At the MACE-MPA-0 (machine-learned potential) level, ordered Hf₀.₅Zr₀.₅N(110) surface [No. 123] (6.8 Å thick film) shows a specific surface energy of 1.43 J/m².

According to TPSS, the (0001) surface of akimotoite (MgSiO3) [R-3] (18.3 Å film) has a conduction band minimum below the vacuum level of 0.85 eV.

According to MACE-MPA-0 (machine-learned potential), a V_P (q = 0) center in ordered AlP₀.₅As₀.₅ [No. 156] (36-atom cell, chemical potentials of the pure elements) has a defect formation energy of 3.71 eV.

At the PBEsol level, Al1 In1 N5 Sc2 Y1(010) surface [No. 44] (9.2 Å thick film) shows a conduction band minimum below the vacuum level of 3.04 eV.

According to PBE+D3(BJ), NbMoSe₄ (niobium molybdenum selenide) [No. 8] has a unit-cell edge length a of 12.49 angstrom, a unit cell dimension b of 3.358 angstrom, a lattice parameter c of 5.822 angstrom, a theoretical density of 6.949 g/cc, a mean NN distance of 2.546 angstrom and an interaxial angle β in the conventional cell of 98.94 degrees.

At the r²SCAN level, ScAl₂Ga₃As₆ (scandium aluminum gallium arsenide) [No. 157] shows a formation enthalpy of -0.58 eV per atom.

At the PBEsol+D4 level, a (101̄0) slab of magnesium telluride (MgTe) (t ≈ 7 Å, outermost Te atoms replaced with S) shows an ionization energy of 5.41 eV.

At the r²SCAN level, an As_Pb center in Sn₂PbSi (tin lead silicide) [No. 11] (1 out of 8) (remark: doubtful) shows an energy of substitution of -0.18 eV.

At the PBEsol level, C substituting for N (next to 2 Al) in In2Al2N3P [Cm] (1 in 12) shows a unit-cell edge length a of 12.89 angstrom, a unit cell dimension b of 3.422 angstrom, a lattice parameter c of 6.101 angstrom, a ⟨d⟩ from the doped site to its 2 NNs of 1.955 angstrom and a change in average atomic volume of 0.446 %.

According to PBE+D3(BJ), a Gaᵢ (q = 0) center in ordered In₀.₅Ga₀.₅Se₀.₇₅Te₀.₂₅ [No. 160] (32-atom cell, chemical potentials of the pure elements) has a defect formation energy of 1.11 eV.

According to PBE, a (010) slab of gallium niobate (GaNbO₄) [No. 65] (13.4 Å thick film) (remark: doubtful: it includes the strain energy of another functional's geometry) has a specific surface energy of 0.12 J/m².

According to PBEsol, the (001) surface of TiPdSi2 [P21/m] (13.7 Å film) has an electronic DOS in a window of about ±0.2 eV centered on the Fermi energy of 0.556 states/eV per atom.

At the HSE06 level, a 2D form of Nb4 Si1 Te4 [No. 55] (2-layer) (remark: doubtful: the step to a band edge, which was taken from another method's bands, may not hold here) shows a conduction band minimum below the vacuum level of 4.87 eV.

At the PBEsol level, a V_As (q = 0) center (site 1 of 2) in ordered AlP₀.₂₅Sb₀.₂₅As₀.₅ [No. 82] (32-atom host supercell) (remark: doubtful) shows a total spin moment ms of the cell of 0.331 μB and a maximum atom-resolved spin moment of 0.026 μB.

At the PBE level, a (010) slab of Hf₂WTiC₄ (hafnium tungsten titanium carbide) [No. 12] (7.9 Å thick film) shows an electronic DOS in a window of about ±0.2 eV centered on the Fermi energy of 0.308 states/eV per atom.

At the PW91 level, the (001) surface of rock-salt TiN [Fm-3m] (12.7 Å film) (remark: doubtful: it includes the strain energy of another functional's geometry) shows a specific surface energy of 1.23 J/m².

At the HSE06 level, a Cuᵢ (q = 0) center in Cl5 I1 Mg3 [No. 157] (27-atom host supercell) shows a calculated maximum bandgap in the neighbourhood of the Fermi energy of 2.660 eV, a calculated energy of the lowest unoccupied state relative to the highest occupied state of 1.248 eV, a total spin moment ms of the cell of 1 μB and a maximum atom-resolved spin moment of 0.233 μB.

According to rev-vdW-DF2, a Br_Se center (site 1 of 4) in ordered Hf₀.₅Zr₀.₅Se₂ [No. 164] (1 out of 24) has an energy of substitution of -0.45 eV.

At the PBEsol level, an Ag_Si center (site 1 of 2) in ordered Ge₀.₂₅Si₀.₇₅O₂ [No. 71] (1 out of 9) shows a unit-cell edge length a of 5.556 angstrom, a unit cell dimension b of 6.044 angstrom, a lattice parameter c of 6.111 angstrom, a ⟨d⟩ from the doped site to its 6 NNs of 1.994 angstrom and a change in average atomic volume of 3.702 %.

According to HSE06@PBE, a (112̄0) slab of GaAl₂P₃ (gallium aluminum phosphide) [No. 156] (5.8 Å thick film) has a conduction band minimum below the vacuum level of 4.92 eV.

At the r²SCAN level, a V_Al (q = 0) center (site 1 of 3) in Al3 B5 N8 [No. 8] (32-atom host supercell) (remark: doubtful: the moment doesn't fit the electron count, so bands are partly filled on this k-mesh) shows a total spin moment ms of the cell of 1.448 μB and a maximum atom-resolved spin moment of 0.484 μB.

According to PBE, InAl₂Ga₃N₆ (indium aluminum gallium nitride) [No. 6] has an InGa₅N₆–InAl₅N₆ mixing energy (Pm endmembers as reference) of -2.805 meV atom⁻¹.

At the PBEsol level, C1 N1 Nb2 [No. 156] shows a unit-cell edge length a of 3.252 angstrom, a lattice parameter c of 5.793 angstrom, a theoretical density of 6.630 g/cc, a mean NN distance of 2.013 angstrom and a minimum nearest-neighbour distance of 2.009 angstrom.

At the PBE level, thallium bismuth telluride (TlBiTe₂) [No. 166] shows a volume of 36.3 A^3/atom.

According to PBE+D3, a (001) slab of copper diphosphide (CuP₂) [No. 14] (13.9 Å thick film) has an ionization energy of 5.25 eV.

At the PBEsol level, fcc nickel(001) surface (21.1 Å thick film) shows a spin polarisation in the vicinity of the Fermi level of -81.73 % and a maximum atom-resolved spin moment of 0.723 μB.

According to vdW-DF-cx, a (100) slab of titanium aluminide (TiAl) [No. 129] (5.6 Å thick film) has a calculated band-gap energy of 0.00 eV. Experimentally, bulk TiAl (P4/mmm) has a band gap of 0 eV (metallic, no gap).

According to PBE, rock-salt zinc oxide(001) surface (12.8 Å thick film) has a conduction band minimum below the vacuum level of 4.59 eV. When ZnO (wurtzite, P63mc) is measured, the electron affinity is 4.35 eV.

According to PBEsol, a P_Mo (q = 0) center (site 2 of 2) in molybdenum phosphide (MoP) [No. 194] (Mo-rich case, periodic cell with 32 atoms) has a defect formation energy of 4.99 eV.

At the PBEsol level, a (100) slab of RuNbO₄ (ruthenium niobium oxide) [No. 65] (13.0 Å thick film) shows an electronic DOS in a window of about ±0.2 eV centered on the Fermi energy of 0.709 states/eV per atom.

At the HSE06 level, ordered Ga₀.₅Al₀.₅As₀.₅Sb₀.₅(112̄0) surface [No. 156] (8.4 Å thick film) shows an ionization energy of 5.45 eV.

According to PBE, a (101̄0) slab of palladium (Pd) (t ≈ 9 Å, outermost Pd atoms replaced with Pt) has a calculated band-gap energy of 0.00 eV.